When ordered In0.25Al0.375Ga0.375P0.75Sb0.25 (space group Cm) is calculated with PBEsol, the volume is 23.6 Å³ per atom. We ran PET-OMat-S+D3(BJ) (machine-learned potential) on SiGeSb2Se6 (space group R3) and found that its volume is 25.7 Å³ per atom. When the La-Co-Rh-Pt compound LaCoRhPt3 (space group Imma) is calculated with HSE12s (remark: not the ground state), the volume is 18.1 Å³ per atom. When Fe3As (space group P63/mmc) is calculated with PET-OMat-S (machine-learned potential), the volume is 12.4 Å³ per atom. We ran PBEsol on In4PAs3 (space group R-3m) and found that its volume is 22.0 Å³ per atom. When the Co-Pt-Ni compound CoPt2Ni (space group Pmm2) is calculated with PBEsol, the volume is 13.0 Å³ per atom. When Mg2YAg (space group Imm2) is calculated with SevenNet-0 (machine-learned potential), the volume is 22.8 Å³ per atom. When the lithium aluminum selenide LiAlSe2 (space group I-42d) is calculated with PET-OMat-S (machine-learned potential), the volume is 23.7 Å³ per atom. When the Pd-In compound PdIn4 (space group P4/nbm) is calculated with r2SCAN (remark: doubtful), the volume is 24.8 Å³ per atom. We ran r2SCAN on Tl2ZrCl4Br2 (space group C2/m) and found that its volume is 30.4 Å³ per atom. When K5AuI4 (space group I4/mmm) is calculated with SevenNet-l3i5+D3(BJ) (machine-learned potential), the volume is 41.9 Å³ per atom. When Cd2STe (space group Pmn21) is calculated with r2SCAN, the volume is 29.9 Å³ per atom. We ran r2SCAN on ordered Cs0.5Rb0.5Mg2Hg2As3 (space group Fmmm) and found that its volume is 27.0 Å³ per atom. We ran PET-MAD-S 1.6 (machine-learned potential) on ordered Ba0.5Sr0.5AuAs0.5P0.5 (space group C2221) and found that its volume is 25.5 Å³ per atom. We ran SOGGA on Sc2Al4As5Se (space group C2) and found that its volume is 18.8 Å³ per atom. We ran HSE06 on Al4CO4 (space group Cmc21) and found that its volume is 12.4 Å³ per atom. In experiments on it, the volume is 12.46 Å³/atom (diffraction). When the zirconium zinc antimonide Zr6ZnSb2 (space group P-62m) is calculated with PET-OMAD-S (machine-learned potential), the volume is 21.3 Å³ per atom. We ran PBEsol on ordered Cd0.6Zn0.4Se0.2Te0.8 (space group Imm2) and found that its volume is 30.3 Å³ per atom. When Ca2LaSbO6 (space group P21/c) is calculated with r2SCAN, the volume is 14.0 Å³ per atom. When AgIn4 (space group I4/m) is calculated with PET-OMAD-S (machine-learned potential), the volume is 23.3 Å³ per atom. When MgZrSc5Sn (space group Amm2) is calculated with HISS, the volume is 23.5 Å³ per atom. When chalcopyrite ZnSnAs2 is calculated with PET-MAD-S 1.6 (machine-learned potential), the volume is 25.3 Å³ per atom. Measurements on it find a volume of 25.04 Å³/atom (diffraction). When the Ru-Co compound Ru5Co (space group R32) is calculated with PBEsol, the volume is 12.8 Å³ per atom. We ran PBEsol on the Ba-Pd-Cu-Ga compound BaPdCuGa2 (space group P4/nmm) and found that its volume is 20.1 Å³ per atom.